zirconium platinum silicide (Zr3Pt4Si4) (Immm) by GGA-PBE -> atomic volume 16 Å^3/atom
CuMn2Cl6 (C2/m) by r2SCAN+U -> maximum local moment m_max 4.40 Bohr magnetons, saturation magnetization 0.55 T, abs((N_↑ − N_↓)/(N_↑ + N_↓)) at EF 100 %, FM stabilisation energy against the most favourable competing order 39 meV per magnetic atom
M'-LuTaO4 (P2/c) by r²SCAN -> atomic volume 12 Å^3/atom; vs experiment: volume = 11.92 Å³/atom (diffraction)
magnesium iron chromium oxide (MgFe2CrO6) (Ima2) by r²SCAN (remark: the magnetic order is undecided) -> maximum local moment m_max 3.76 Bohr magnetons, saturation magnetization 0.00 T, FM stabilisation energy against the most favourable competing order -199 meV per magnetic atom
CaLuIr3Si (R-3m) by r²SCAN -> calculated bandgap energy 0.0 eV
Sr2NiTeO6 (P-1) by HSE -> calculated smallest direct band-gap energy Eg,dir 3.71 eV; vs experiment: Sr2NiTeO6 (C2/m): optical gap = 3.97 eV (at room temperature, by diffuse reflectance, on a powder)
barium calcium gold germanide (BaCaAu2Ge2) (P-3m1) by GGA-PBE -> density 8.01 g/cc, decomposition energy (negative if stable) 20 meV/atom, cohesion energy 3.57 eV per atom, DOS at the Fermi level 0.43 per eV per atom
cesium nickel tin chloride (Cs2NiSnCl6) (P-6m2) by r2SCAN+rVV10 -> calculated bandgap energy 1.7 eV
cesium thallium bromide (Cs2Tl5Br7) (R-3m) by r²SCAN -> high-frequency dielectric constant ε∞ (r2SCAN) 4.57
lithium titanium rhenium arsenide (LiTiReAs) (F-43m) by r²SCAN -> density 9.35 g/cc, cohesion energy 4.31 eV per atom, DOS at the Fermi level 0.90 per eV per atom
EuIr5P3 (Cmcm) by GGA-PBE -> net magnetic moment μ 0.0 μB per atom
calcium zirconium molybdenum oxide (CaZrMoO6) (P21212) by GGA-PBE -> density 4.45 g/cc, decomposition energy (negative if stable) 49 meV/atom, cohesion energy 6.48 eV per atom